How well do first-principles methods describe NaCuZrSe3 (Pnma)?

### Band gap
| source | value | notes |
|---|---|---|
| expt. | 1.0 eV | powder, diffuse reflectance |
| r2SCAN+rVV10 | 0.47 eV | calculated |
| DD-RSH-CAM with spin-orbit coupling | 1.30 eV | calculated |
| HSE06 | 1.04 eV | calculated |
| r2SCAN | 0.51 eV | calculated |
| TASK | 0.80 eV | calculated |